Calculated properties

| Formula | Space group | System | lab value | Method | Remark | Result |
|---|---|---|---|---|---|---|
| Y3Ge2Te | Pmmn | - | - | r²SCAN | - | bulk elastic modulus 70 GPa |
| Co3NiSi4 | R3 | - | - | r²SCAN | - | net spin moment 0.0 Bohr magnetons per atom |
| Cs6Pb5InBr18 | P1 | (012) surface | - | r2SCAN+rVV10 | - | surface formation energy 0.2 J/m^2 |
| TiCu2As2 | P-3m1 | - | - | r²SCAN | - | calculated band gap 0.0 eV |
| SrTa4O11 | P6322 | - | - | r²SCAN | - | ΔE_f -3.2 eV/atom |
| Bi2SnTeO8 | P-1 | - | - | HSE06 | - | calculated band gap 4.2 eV |
| KZnN | I4/mmm | - | - | r2SCAN+rVV10 | - | rigidity modulus 12 GPa; elastic modulus (E) 32 GPa |
| In2Cr3O12 | Ia-3d | - | - | r²SCAN | - | density 3.75 g cm⁻³; E_hull (compound itself excluded from the hull) 29 meV per atom; E_coh 4.66 eV/atom |
| ZnZrO3 (zinc zirconate) | R-3 | (0001) surface plane | - | the study of adsorption in HSE06+D4 (starting from r2SCAN's structures) | - | adsorption energy of fluorine from HSE06 with the D4 dispersion correction 2.39 eV |
| Ba2Sc4Os2SnGe | P4/nmm | - | - | r²SCAN | - | net spin moment 0.0 Bohr magnetons per atom |
| red lead (Pb3O4) | - | - | formation enthalpy -718.6 kJ/mol (298 K, Kubaschewski thermochemical tables) | r²SCAN | - | ΔE_f -1.2 eV/atom |
| Hg4TeS3 | Pmn21 | neutral Hg vacancy (V_Hg), Hg-rich conditions | - | r2SCAN+rVV10 | - | defect formation energy 1.4 eV |
| cubic strontium manganite | - | - | - | r²SCAN | - | ΔE_f -2.6 eV/atom |
| Sr5Bi2Te2 | Cmce | neutral Te vacancy | - | r2SCAN+rVV10 | - | change in net magnetic moment per vacancy 0.00 μ_B |
| Cs2Ni2C6O15 | R-3c | - | - | r2SCAN+U | the magnetic order is undecided | largest site-resolved magnetic moment 1.75 μ_B; saturation magnetic polarisation J_s 0.00 T; magnetic energy difference ΔE = E_other − E_FM (lowest-energy other order) -0.3 meV per magnetic atom |
| Cu2InGaSe4 | Pmn21 | - | - | r²SCAN | - | net spin moment 0.0 Bohr magnetons per atom |
| VRh3 | Pm-3m | (110) surface plane | - | r²SCAN | - | surface formation energy 2.8 J/m^2 |
| Zn(OH)F (zinc hydroxyfluoride) | Pnma | - | - | r²SCAN | - | density 4.54 g cm⁻³; E_hull (compound itself excluded from the hull) -28 meV per atom; E_coh 3.70 eV/atom |
| (NH4)3RbSn4Cl12 | P1 | - | - | HSE06 | - | calculated band gap 4.3 eV |
| Bi3Ni2CoO8 | Pmc21 | (111) surface plane | - | r²SCAN | - | surface formation energy 0.8 J/m^2 |
| Co2NiSn3 | Cmmm | - | - | r²SCAN | - | cell volume per atom 17 Å³/atom |
| Cu2CdSiSe4 | I-42m | - | - | DD-r2SCANH with spin-orbit coupling | - | calculated band gap 1.5 eV |
| LiZn2AlS4 | Pc | - | - | r²SCAN | - | density 3.10 g cm⁻³; E_hull (compound itself excluded from the hull) 10 meV per atom; E_coh 3.71 eV/atom |
| Fe2RuRh | Fm-3m | - | - | r²SCAN | - | cell volume per atom 13 Å³/atom |